Computed values

Task: estimate the revPBE result for Ta$_2$NbC$_3$ (P$\bar{6}$).
Answer: theoretical E$_{gap}$ 0.00 eV

Task: estimate the SCAN result for B$_2$AlP$_3$ (P3m1) (remark: doubtful: it includes the strain energy of another functional's geometry).
Answer: enthalpy of formation -0.31 eV per atom

Task: estimate the AM05 result for Pd$_6$GeSi$_5$ (P4mm) (remark: doubtful: it includes the strain energy of another functional's geometry).
Answer: enthalpy of formation -0.56 eV per atom

Q: What does PBE give for Hf3ZrO8 (Pmm2) (+1.6% biaxial strain in the (100) plane, other dimensions held) (remark: doubtful)?
A: The directionally averaged hole effective mass (harmonic mean) is 1.237 m_0.

Q: What does PBE give for TcMn$_2$Ga$_2$Al$_{10}$ (Cm)?
A: The cell parameter a is 5.171 Å, the unit cell dimension b is 17.32 Å, the unit-cell edge length c is 5.108 Å and the conventional unit cell angle β is 100.7 deg.

In the lab, TiS3 (P21/m) shows a band gap of 0.9 eV (77 K, photocurrent spectroscopy).
Q: What does r²SCAN give for TiS$_3$ (P2$_1$/m)?
A: The theoretical E$_{gap}$ is 0.55 eV.

Q: What does LDA give for BN (P$\bar{6}$m2) (remark: doubtful)?
A: The directionally averaged hole effective mass (harmonic mean) is 0.896 m_0.

Q: What does PBE+D3(BJ) give for VHfTaS6 (P3m1) (+1% uniaxial strain along [1-100])?
A: The average DOS within approximately ±0.2 eV of the Fermi level is 0.349 states/eV per atom, the spin polarization around the Fermi energy is 39.02 %, the largest atomic spin magnetic moment is 1.116 μB, the energy difference ΔE with respect to the unstrained lattice is 0.746 meV per atom and the longitudinal stress in uniaxial tension (+) or compression (−) is 1.362 GPa.